{"compound": "α-Li2O", "system": "Cd on the Li site, 6.25% Cd", "method": "revM11", "remark": "doubtful", "calculated max. energy gap near EF [eV]": 5.302, "measured": "undoped Li2O (Fm-3m): band gap = 8.0 eV"}
{"compound": "S3 Se2 Te1 Zn6", "space_group": "P3m1", "system": "neutral Zn vacancy (site 6 of 6), 36-atom cell", "method": "vdW-DF3-opt1", "calculated max. energy gap near EF [eV]": 0.921, "calculated energy gap between occupied and unoccupied states [eV]": 0.000}
{"compound": "Mg3Al2Se6", "space_group": "R3", "system": "neutral Al-on-Mg antisite, 33-atom cell", "method": "r²SCAN", "calculated max. energy gap near EF [eV]": 2.104, "calculated energy gap between occupied and unoccupied states [eV]": 0.226}
{"compound": "Mo3 S2 Se6 W1", "space_group": "Pm", "system": "neutral Se vacancy (site 1 of 6), 24-atom cell", "method": "HISS+SOC", "calculated max. energy gap near EF [eV]": 0.655, "calculated energy gap between occupied and unoccupied states [eV]": 0.655}
{"compound": "Ga4AlAs5", "space_group": "I-4", "system": "Pb substituting for Al, 1 in 4", "method": "r2SCAN+D3(BJ)", "calculated max. energy gap near EF [eV]": 0.838, "calculated energy gap between occupied and unoccupied states [eV]": 0.000, "measured": "Al0.2Ga0.8As (alloy, F-43m): band gap = 1.7 eV (film, host layers of quantum well solar cell)"}
{"compound": "BeCu2Cl4", "space_group": "I-42m", "method": "optB86b-vdW", "calculated max. energy gap near EF [eV]": 2.156, "calculated energy gap between occupied and unoccupied states [eV]": 2.156}
{"compound": "As1 Cu1 S4 Sn1", "space_group": "Imma", "system": "neutral Sn-on-As antisite defect, 28-atom cell", "method": "HSE06", "calculated max. energy gap near EF [eV]": 0.521, "calculated energy gap between occupied and unoccupied states [eV]": 0.000}
{"compound": "MgGeAs2", "space_group": "I-42d", "system": "Co substituting for Mg, 1 in 8", "method": "evGW@r2SCAN", "remark": "doubtful: the step to a band edge, which was taken from another method's bands, may not hold here", "calculated max. energy gap near EF [eV]": 1.206, "calculated energy gap between occupied and unoccupied states [eV]": 1.206}
{"compound": "α-SrTa2O6", "method": "MS1", "calculated max. energy gap near EF [eV]": 3.577, "calculated energy gap between occupied and unoccupied states [eV]": 3.577, "measured": "band gap = 4.4 eV (powder, diffuse-reflection absorption spectroscopy)"}
{"compound": "bismuth tantalum oxide BiTaO4", "space_group": "Pnc2", "method": "SCAN", "calculated max. energy gap near EF [eV]": 3.617, "calculated energy gap between occupied and unoccupied states [eV]": 3.617, "measured": "BiTaO4 (phase not stated): band gap = 2.7 eV"}
{"compound": "zinc indium titanium oxide ZnIn2TiO6", "space_group": "R3", "method": "HSE06", "calculated max. energy gap near EF [eV]": 4.066, "calculated energy gap between occupied and unoccupied states [eV]": 4.066}
{"compound": "Al6 As5 Sb1", "space_group": "C222", "method": "SCAN+rVV10", "calculated max. energy gap near EF [eV]": 1.445, "calculated energy gap between occupied and unoccupied states [eV]": 1.445}